DFT results

rock-salt HgS by DFT-r2SCAN => volume 21.2 Å³ per atom [lab value: HgS (F-43m): volume = 25.05 Å³/atom (diffraction)]
Au4Ti (I4/m), under biaxial strain of +2% in the (001) plane by EAM (force field) => energy relative to the unstrained cell 2.344 meV/atom, mean in-plane stress, positive in tension 0.982 GPa
BiPTeZn (R-3m), under biaxial strain of +0.5% in the (0001) plane by rev-vdW-DF2 => calculated smallest direct gap 0.354 eV
Pb2SSnSrTe3 (Pm), uniaxially strained by +1% along [100] by HLE17 => mean electron effective mass 0.37 electron masses
Hf2Pt3Si4 (P-3m1) by PET-OMat-S (machine-learned potential) => lowest optical phonon at the zone centre (negative if imaginary) 46.93 cm⁻¹
MnPt6Ta (P4/mmm) by DFT-r2SCAN => formation energy -0.70 eV per atom
CaO3Zn2 (Immm) by DFT-HSE06 => volume 11.6 Å³ per atom
MoP (P6_3/mmc), under biaxial strain of +1% in the (0001) plane by PET-OMat-S (machine-learned potential) (remark: without LO-TO splitting) => highest zone-center phonon frequency 432 cm⁻¹ [lab value: unstrained MoP (P-6m2): highest zone-centre phonon = 409 cm⁻¹ (single crystal, Raman at room temperature)]
Be2HgSe5Zn2 (R3m), uniaxial [11-20] strain of +1.5%, laterally clamped by DFT-r2SCAN => hole mass (harmonic mean over directions) 0.475 m_e, energy relative to the unstrained cell 1.454 meV/atom, uniaxial stress, positive in tension 1.498 GPa
Hf5Ir4Mo (P4/mmm) by DFT-PBEsol => volume 17.2 Å³ per atom
PW (P6_3/mmc) by DFT-HSE06 (remark: doubtful: it includes the strain energy of another functional's geometry) => energy relative to the Pnma structure 766.3 meV/atom
BiInNiPd3 (P3m1) by DFT-HSE06 => calculated band gap 0.00 eV
AsB2P (P3m1), under biaxial strain of +1.2% in the (0001) plane by SCAN => energy relative to the unstrained cell 4.794 meV/atom, mean in-plane stress, positive in tension 5.081 GPa
Ca2IrO4 (I4/mmm) by LAK => volume 13.1 Å³ per atom [lab value: Ca2IrO4 (P-62m): volume = 11.70 Å³/atom (diffraction)]
ordered Mg0.5Cd0.5Cl (C2/m) by vdW-DF-C09 => shear modulus (Hill average) 14.46 GPa, Young's modulus (Hill average) 37.13 GPa, energy relative to the R-3m structure -49.69 meV/atom, Poisson's ratio (Hill average) 0.284
Ti3Ga (I4/mmm), +2% biaxial strain in the (001) plane by r2SCAN-L => density of states within about 0.2 eV of the Fermi level 0.944 states/eV per atom, mean Fermi velocity 2.349 10⁵ m/s